CsCrSO₆ [P312] was studied in r2SCAN, where its volume equals 14.6 Å3/atom.
Within HSE06+D3, C₂₀H₁₇ClN₂O₄ [P1] (remark: doubtful) is found to have an orientationally averaged effective hole mass (harmonic average) of 7.045 m₀.
perfluoronaphthalene (C₁₀F₈) (at 1.5 GPa) was studied in revPBE0, where its theoretical direct gap Eg,dir equals 4.724 eV.
hcp copper [P6₃/mmc] was studied in MEAM (force field) (remark: without LO-TO splitting), where its top zone-centre optical mode equals 219 1/cm.
Within LDA, Sr2RuAlO6 [Fm-3m] (+2% biaxial strain in the (001) plane, other dimensions held) (remark: not the ground state) is found to have a magnetic moment per atom of 0.17 Bohr magnetons per atom.
HfSiC₂ [P6₃mc] was studied in PBEsol, where its unit-cell edge length a equals 3.280 Å, its lattice constant c equals 11.11 Å, its density equals 7.398 g/cm³ and its average nearest-neighbor distance equals 1.964 Å.
Hf₂ZrSeTe₅ [P3m1] was studied in rev-vdW-DF2, where its E_form equals -0.93 eV per atom.
the uranium arsenide U₃As₄ [I-43d] was studied in HSEsol, where its magnetic moment per atom equals 0.86 Bohr magnetons per atom. As measured, it has a net moment of 0.793 μB/atom (at 4 K, from the magnetisation, on a single crystal).
C₅N₄ [R3c] (ε_biax = +2% in the (11-20) plane) was studied in r²SCAN+D3(BJ), where its median energy of optical excitations equals 8.575 eV.
Within HSE06, the magnesium copper phosphide MgCuP [P4/nmm] is found to have a C13 of 71.19 GPa, a C33 of 164.0 GPa, a C44 of 64.60 GPa, a ν (Hill average) of 0.280, a polycrystalline longitudinal elastic wave velocity vl of 6.113 km s⁻¹ and a polycrystalline transverse sound velocity of 3.382 km s⁻¹.
the magnesium aluminum oxide Mg₂AlO₄ [I4/mmm] was studied in SevenNet-l3i5 (machine-learned potential) (remark: without LO-TO splitting), where its top zone-centre optical mode equals 785 1/cm.
Within PET-MAD-S 1.6 (machine-learned potential), the calcium scandium silver telluride Ca₂ScAgTe₄ [P2/m] is found to have a volume of 29.4 Å3/atom.
Within PBEsol, PbAgTeF [P4/nmm] is found to have a bulk modulus of 60 GPa.
Within r2SCAN, the Y-Sc-Al compound YScAl₄ [Pmma] is found to have an E_form of -0.56 eV per atom.
Ge₃Sn₂SiN₈ [Pm] was studied in LDA (remark: doubtful: it includes the strain energy of another functional's geometry), where its E_form equals -0.39 eV per atom.
Ta5Al [C2/m] was studied in r2SCAN, where its shortest Al–neighbor distance in the first coordination shell equals 2.838 Å and its longest center-to-vertex distance in the Al coordination polyhedron equals 3.484 Å.